## ZrRhP in Pnma, orthorhombic, rhodium-site gold (Au_Rh), 1 in every 8 substituted
TM results
DOS within ~0.4 eV of EF: 0.411 states/eV per atom

## Pb₃SnSe₃Te in Amm2, orthorhombic, neutral vacant selenium site (Va_Se) (next to 4 Pb and 2 Sn), 32 atoms/cell
r²SCAN results
average displacement of first-nearest-neighbor atoms away from the defect site: -0.077 Å
max. displacement of host atoms: 0.165 Å

## Np4SO3 in Pm-3m, Br substituting for S, 1 in 4
PBEsol results
substitution energy: 3.70 eV

## PtAu₅Cu₆ in Immm, orthorhombic, neutral vacant copper site (Va_Cu) (next to 6 Au, 4 Cu and 2 Pt), 36-atom cell, chemical potentials of the pure elements
r²SCAN results
E_f: 0.73 eV

## Ir₃PtGa₄(110) slab in P4/mmm, tetragonal, film thickness 10.3 Å
HISS results
DOS within ~0.2 eV of EF: 0.238 states/eV per atom

## TiNb₅C₂N₄ in P1, triclinic, carbon-site boron (B_C) (next to 6 Nb), 1 in every 8 substituted
PBEsol results
substitution energy: 0.17 eV

## Li3ClI2 in Imm2, Te substituting for I, 1 in 10
r²SCAN results
net μ_spin per cell: 1 μB
largest local magnetic moment (spin contribution): 0.478 μB

## ordered In₀.₂₅Al₀.₇₅N in Cmmm, orthorhombic, neutral aluminum on the indium site (Al_In), 32 atoms/cell
ωB97X results
computed largest energy gap near the Fermi level: 9.419 eV
computed energy of the lowest unoccupied state relative to the highest occupied state: 9.419 eV

## NbMo₂Se₄Te₂, two-dimensional crystal
WC results
work function: 5.16 eV

## Pd₃Sn in I4/mmm, tetragonal, neutral tin on the palladium site (Sn_Pd) (site 2 of 2), 32 atoms/cell
PBEsol results
DOS within ~0.4 eV of EF: 0.427 states/eV per atom

## ordered In₀.₇₅Al₀.₂₅P in I4̄2m, tetragonal, indium-site gallium (Ga_In) (site 1 of 2), 1 in every 12 substituted
r²SCAN results
computed largest energy gap near the Fermi level: 1.727 eV
computed energy of the lowest unoccupied state relative to the highest occupied state: 1.727 eV
observed: In0.75Al0.25P (alloy, P63mc): band gap = 2.05 eV (nanostructure, 300 K, cathodoluminescence)

## Zr₂TiV₃N₈ in Cm, monoclinic
r²SCAN results
crystallographic density Dx: 5.943 g/cc
⟨dNN⟩: 1.976 Å
unit-cell edge length a: 9.529 Å
lattice constant b: 2.948 Å
length of lattice vector c: 9.850 Å
lattice parameter β (conventional cell): 90.17 °

## Rh₂ZnB in P2₁/m, monoclinic, neutral vacant zinc site (Va_Zn), 32 atoms/cell
HSE06 results
DOS within ~0.4 eV of EF: 0.284 states/eV per atom

## post-perovskite MgGeO3 in Cmcm, In substituting for Ge, 8.33% In
WC results
net μ_spin per cell: 0.998 μB
largest local magnetic moment (spin contribution): 0.084 μB

## Mn₂Zn₅, (001)-cut slab, ~10 Å thick ({11-23} of the parent hexagonal lattice), outermost Mn replaced by Ni
HSE06 results
DOS within ~0.2 eV of EF: 0.324 states/eV per atom
spin polarization near the Fermi level: -10.92 %
largest local magnetic moment (spin contribution): 4.030 μB

## CdI2-type HfTe₂, hafnium-site ruthenium (Ru_Hf), 1 in every 9 substituted
HSE06 results
remark: doubtful: it includes the strain energy of another functional's geometry
substitution energy: 3.01 eV

## Zr₄Zn₆AlSn₅ in Fmmm, orthorhombic
LDA results
remark: doubtful: it includes the strain energy of another functional's geometry
ΔH_mix relative to Zr₂Zn₃Al₃ (Pmmm) and Zr₂Zn₃Sn₃ (Pmmm): -2.876 meV per atom

## MgY2S3 in I4/mmm, (001) surface, 8.2 Å film
r²SCAN results
γ_surf: 1.00 J/m^2

## Ni2GeO4 in Fd-3m, Mn substituting for Ge, 1 in 8
PBEsol results
remark: doubtful: the result may have an error that comes from the set-up or the analysis
largest local magnetic moment (spin contribution): 3.014 μB

## CaTiPbO₅ in P1̄, triclinic
MACE-MPA-0+D3(BJ) (machine-learned potential) results
formation energy from the elements: -2.43 eV atom⁻¹

## RhPd3 in I4/mmm, (100) surface, 5.8 Å film
PBEsol results
net magnetization: 0.15 μB/atom

## YAuSi in Pnma, orthorhombic
PBEsol results
unit-cell edge length a: 7.035 Å
lattice constant b: 4.225 Å
length of lattice vector c: 7.720 Å
crystallographic density Dx: 9.088 g/cc
⟨dNN⟩: 2.689 Å
min. internuclear distance: 2.545 Å

## Cu₂HgSiS₄ in Pmn2₁, orthorhombic, sulfur-site carbon (C_S) (site 3 of 3), 12.5% C doping
MGGAC results
computed energy of the lowest unoccupied state relative to the highest occupied state: 0.336 eV

## Al₃N₂As in P3m1, trigonal
PBEsol results
DOS within ~0.4 eV of EF: 0.162 states/eV per atom

## VFe₄AlSi₂(112̄0) slab in R3̄m, rhombohedral, film thickness 9.8 Å
PET-OMat-S (machine-learned potential) results
γ_surf: 2.32 J/m^2

## CsKS in P4/nmm, neutral O interstitial, 24-atom cell, from the pure elements
PBEsol results
E_f: -1.45 eV

## MgMn₂F₆(0001) slab in R3̄, rhombohedral, film thickness 10.1 Å
r2SCAN+rVV10 results
net magnetization: 1.11 μB/atom

## Ta₂PdSe₆ in C2/m, monoclinic, selenium-site sulfur (S_Se) (site 2 of 3), 1 in every 18 substituted
HISS results
DOS within ~0.4 eV of EF: 0.099 states/eV per atom

## Sc2In3 in P4/m, neutral In vacancy (next to 4 In and 8 Sc), 30-atom cell
r²SCAN results
average displacement of first-nearest-neighbor atoms away from the defect site: -0.037 Å
max. displacement of host atoms: 0.173 Å

## WPt in Pmma, orthorhombic
WC results
DOS within ~0.4 eV of EF: 0.619 states/eV per atom

## CaCuF5 in C2/c, O substituting for F (site 1 of 3), 10% O
PBEsol+D3 results
remark: not the ground state; doubtful: the moment doesn't fit the electron count, so bands are partly filled on this k-mesh
net μ_spin per cell: 3.8 μB
largest local magnetic moment (spin contribution): 0.800 μB

## Ti₆ZnBi in P6̄m2, hexagonal, neutral vacant titanium site (Va_Ti) (site 1 of 2), 24 atoms/cell
MN15-L results
DOS within ~0.4 eV of EF: 1.087 states/eV per atom